DFT results

When monoclinic Ba2VO4 (space group #14) is calculated with HSE06, the calculated bandgap is 2.53 eV.
When triclinic FeIn3Al8Sb12 (space group #1) is calculated with HSE06, the calculated bandgap is 0.71 eV.
We ran r2SCAN on GaSiO3 (space group I41/a) and found that its calculated bandgap is 3.74 eV.
When monoclinic Y3SnTe2 (space group #15) is calculated with r2SCAN+rVV10, the calculated bandgap is 0.00 eV.
We ran r2SCANh on Ba4In6O13 (space group Iba2) and found that its calculated bandgap is 1.60 eV.
We ran an optimally tuned hybrid on rhombohedral ScAlCO (space group #166) and found that its calculated bandgap is 1.18 eV.
When hexagonal BaAg3Te3 (space group #176) is calculated with r2SCAN+rVV10, the calculated bandgap is 0.00 eV.
We ran r2SCAN+rVV10 on Ba2Cu2HfSe5 (space group C2/m) and found that its calculated bandgap is 0.21 eV.
When calcite-type GaBO3 (space group #167) is calculated with r2SCAN+rVV10, the calculated bandgap is 5.10 eV.
When monoclinic AlPO4 (space group #4) is calculated with HSE06, the calculated bandgap is 7.54 eV. Experiment gives AlPO4 (phase not stated) an optical gap of 8.1 eV.
We ran HSE06 on CsCdBr3 (space group Pnma) and found that its calculated bandgap is 4.21 eV. In the lab, CsCdBr3 (P63/mmc) shows an optical gap of 4.1 eV (experimental value quoted from earlier work).
We ran r2SCAN on cubic ZrBr (space group #225) (ISPIN = 1) and found that its calculated bandgap is 0.00 eV.
When chekhovichite (Bi2Te2O5(TeO3)2) is calculated with HSE06, the calculated bandgap is 4.06 eV.
When cubic Ni16InTi7O32 (space group #215) is calculated with HSE06, the calculated bandgap is 0.00 eV.
We ran HSE06 on NaZn2InTe4 (space group I-42m) and found that its calculated bandgap is 1.92 eV.
We ran r2SCAN on monoclinic Gd7InMo12O48 (space group #8) and found that its calculated bandgap is 3.98 eV.
We ran HSE06 on cubic Pr7YNi8Bi8 (space group #216) (remark: 4f levels left out) and found that its calculated bandgap is 0.39 eV.
When tetragonal ScIr2In (space group #123) is calculated with r2SCAN, the calculated bandgap is 0.00 eV.
We ran HSE06 on LaWN3 (space group R3c) and found that its calculated bandgap is 2.03 eV. Measurements on it find a band gap of 1.2 eV (powder).
We ran r2SCAN on Ta5Mo4Mn (space group C2/m) and found that its calculated bandgap is 0.00 eV.
When K2TiTeO6 (space group P-31c) is calculated with HSE06, the calculated bandgap is 3.99 eV.
When rhombohedral Pb4Sb2Te7 (space group #166) is calculated with HSE06, the calculated bandgap is 0.73 eV.
We ran HSE06 on triclinic AuHf8Zr7O32 (space group #1) and found that its calculated bandgap is 1.98 eV.
We ran HSE06 on orthorhombic Li4GeO4 (space group #63) and found that its calculated bandgap is 6.19 eV.